Computed values

cubic CuPd₃O₃ in #221 was studied in r2SCAN, where its ΔHf equals -0.24 eV/atom.

Within PBEsol, tetragonal CaIn₂Te in #139 is found to have a ΔHf of -0.60 eV/atom.

Within r2SCAN, orthorhombic YCuS₂ in #19 is found to have a ΔHf of -1.55 eV/atom.

monoclinic Sc₄OsCl₄ in #15 was studied in r2SCAN+rVV10, where its ΔHf equals -1.74 eV/atom.

Within r2SCAN+D4, tetradymite-type Hf₂PTe₂ in #166 is found to have a ΔHf of -1.18 eV/atom.

Within r2SCAN, monoclinic lead metavanadate in #12 is found to have a ΔHf of -2.29 eV/atom. Experimentally, PbV2O6 (Pnma) has a formation enthalpy of -1842 kJ/mol, or -2.121 eV/atom (room-temperature solution calorimetry).

Within optB86b-vdW, Y2NH2 in P-3m1 is found to have a ΔHf of -1.24 eV/atom.

Within r2SCAN, triclinic VMoO₅(OH) in #1 is found to have a ΔHf of -2.01 eV/atom.

Within r2SCAN, DyTi2O5 in Pbam is found to have a ΔHf of -3.50 eV/atom.

Within r2SCAN, MoPd4 in I4/m is found to have a ΔHf of -0.08 eV/atom.

Within r2SCAN+rVV10, monoclinic BaPbO₂ in #15 is found to have a ΔHf of -2.09 eV/atom.

Within r2SCAN, orthorhombic strontium pyrophosphate in #62 is found to have a ΔHf of -3.02 eV/atom.

cubic NaAgTe₆ in #221 was studied in r2SCAN+rVV10, where its ΔHf equals -0.21 eV/atom.

InGaPS in P-3m1 was studied in r2SCAN+rVV10, where its ΔHf equals -0.55 eV/atom.

YScAl2C2O2 in R-3m was studied in r2SCAN, where its ΔHf equals -1.83 eV/atom.

Within r2SCAN, cubic NaBaAlF₆ in #216 is found to have a ΔHf of -3.81 eV/atom.

Within r2SCAN+D4, trigonal HgAsO₃ in #162 is found to have a ΔHf of -1.09 eV/atom.

Within r2SCAN+rVV10, AuInSnTe4 in I-4 is found to have a ΔHf of -0.22 eV/atom.

Within r2SCAN, ErPO4 in I41/amd is found to have a ΔHf of -3.33 eV/atom. As measured, it has a formation enthalpy of -1985 kJ/mol (powder, 298 K, oxide-melt drop solution calorimetry).

cubic CaIrAs in #198 was studied in r2SCAN+rVV10, where its ΔHf equals -0.82 eV/atom.

tetragonal SrBiI in #139 was studied in PBEsol, where its ΔHf equals -1.20 eV/atom.

Ga2TeSe2 in Cc was studied in r2SCAN, where its ΔHf equals -0.59 eV/atom.

tetragonal Lu₆YOs₃ in #123 was studied in r2SCAN, where its ΔHf equals -0.29 eV/atom.

Within r2SCAN, Sr2TaSbO6 in C2/m is found to have a ΔHf of -2.71 eV/atom.

Within r2SCAN+rVV10, cubic CaPdTe in #216 is found to have a ΔHf of -1.19 eV/atom.

cubic Ba₂HgWO₆ in #225 was studied in HSE06, where its ΔHf equals -2.19 eV/atom.

triclinic Na₂H₄Te₂O₇ in #2 was studied in r2SCAN, where its ΔHf equals -1.30 eV/atom.

orthorhombic CsCuSe in #63 was studied in HSE06, where its ΔHf equals -0.83 eV/atom.

Within r2SCAN, YbCdSn in P-62m is found to have a ΔHf of -0.57 eV/atom.

hexagonal CaMgMo₃O₈ in #186 was studied in r2SCAN, where its ΔHf equals -2.46 eV/atom.

Within r2SCAN+rVV10, MgZn2-type ScRe₂ is found to have a ΔHf of -0.36 eV/atom.

hexagonal Sr₂PtGaGe₂ in #187 was studied in r2SCAN+rVV10, where its ΔHf equals -0.78 eV/atom.